First-principles data

formula & space group & case & method & remark & result & lab value \\
\hline
GaAl & Cm & - & rev-vdW-DF2 & - & calculated band gap E$_{g}$ 0.00 eV & - \\
TaPbGe$_{2}$ & P-4m2, #115 & - & rSCAN & - & calculated band gap E$_{g}$ 0.00 eV & - \\
WNb$_{3}$Se$_{7}$Te & P3m1, #156 & - & r²SCAN+D3(BJ) & - & cell volume per atom 22.3 Å^3/atom & - \\
Ti$_{3}$AlO$_{6}$ & R3, #146 & cell parameters taken from Ti$_{3}$GaO$_{6}$ & PBEsol & - & density of states N(E) averaged over approximately E$_{F}$ ± 0.2 eV 0.600 states/eV per atom; electron spin polarization in an energy window around E$_{F}$ 19.68 %; largest atomic spin magnetic moment 0.381 μ_B & - \\
Y$_{9}$V$_{8}$Fe$_{2}$Ge$_{10}$ & Immm, #71 & - & PBE & - & formation energy from the elements -0.53 eV atom⁻¹ & - \\
YLuO3 & R32 & +2% biaxial strain in the (11-20) plane & SevenNet-0 (machine-learned potential) & - & cell volume per atom 14.6 Å^3/atom & - \\
SnAsGe$_{2}$ & Pmm2, #25 & external pressure of 8 GPa & PBEsol & - & cell volume per atom 19.1 Å^3/atom & - \\
2H-molybdenum diselenide & P6$_{3}$/mmc, #194 & external pressure of 1 GPa & GFN1-xTB (tight binding) & doubtful: it relaxed to a cell whose proportions differ from the given one's by over 8% & incompressibility 50 GPa & MoSe2 (P63/mmc) at ambient pressure: bulk modulus = 45.7 GPa \\
tantalum pentoxide & I4/mmm, #139 & - & MACE-MPA-0 (machine-learned potential) & - & cell volume per atom 19.0 Å^3/atom & Ta2O5 (Pmmm): volume = 12.73 Å³/atom (diffraction) \\
HZO & P-4m2, #115 & uniaxial strain ∥ [001]: +2.4% & PBEsol & - & average strain perpendicular to the loading direction -0.249 % & - \\
CaPbF4 & P4/nmm & - & HSE06@PBE & - & calculated band gap E$_{g}$ 5.38 eV & - \\
AlB$_{2}$N$_{2}$P & Cm, #8 & - & PBEsol & - & formation energy from the elements -0.68 eV atom⁻¹ & - \\
Sn$_{3}$Ge$_{3}$N$_{8}$ & R-3m, #166 & (0001) biaxial strain, ε = +2.25% & PBE+D3(BJ) & - & CBM effective mass 0.10 m₀ & - \\
TiPtS$_{4}$ & P2/m, #10 & - & HSE06 & - & calculated band gap E$_{g}$ 1.16 eV & - \\
Ti2S3Te & P3m1 & on the lattice of Mo2S3Te & LDA & doubtful & density of states N(E) averaged over approximately E$_{F}$ ± 0.4 eV 0.629 states/eV per atom & - \\
BaMnCu$_{9}$As$_{4}$ & C2/m, #12 & - & PBE & - & calculated band gap on the k-point mesh, which may exceed the true gap (0 if below 0.1 eV) 0.00 eV & - \\
cubic tantalum carbide & - & - & LDA & - & cell volume per atom 10.7 Å^3/atom & volume = 11.04 Å³/atom (diffraction) \\
SrGd$_{2}$Nb$_{2}$O$_{9}$ & Cmc2$_{1}$, #36 & - & PBE+U & - & cell volume per atom 14.2 Å^3/atom & - \\
SiSn & P-3m1, #164 & - & PET-MAD-S 1.6 (machine-learned potential) & - & shear modulus (VRH average) 25.78 GPa; VRH-averaged elastic modulus E 66.82 GPa; C11 81.85 GPa; C12 35.30 GPa; C13 35.67 GPa; C33 122.5 GPa & - \\
ZrNbMn & Imma, #74 & uniaxial strain ∥ [001]: -1.6% & PBE & - & density of states N(E) averaged over approximately E$_{F}$ ± 0.2 eV 0.893 states/eV per atom; electron spin polarization in an energy window around E$_{F}$ 8.28 %; largest atomic spin magnetic moment 0.467 μ_B; E$_{strain}$ 1.558 meV/atom; uniaxial stress σ (positive in tension) -1.673 GPa & - \\
O3-sodium cobalt oxide & - & uniaxial strain ∥ [1-100]: +0.8% & r2SCAN & - & average strain perpendicular to the loading direction -0.186 % & - \\
TiMoCoAl & Pmmm & +3% biaxial strain in the (010) plane & WC & - & cell volume per atom 14.1 Å^3/atom & - \\
TiNbO$_{4}$ & Cmmm, #65 & - & MACE-MPA-0 (machine-learned potential) & - & cell volume per atom 11.5 Å^3/atom & - \\
HfNb2CN2 & P3m1 & - & PBEsol & - & density of states N(E) averaged over approximately E$_{F}$ ± 0.2 eV 0.394 states/eV per atom & - \\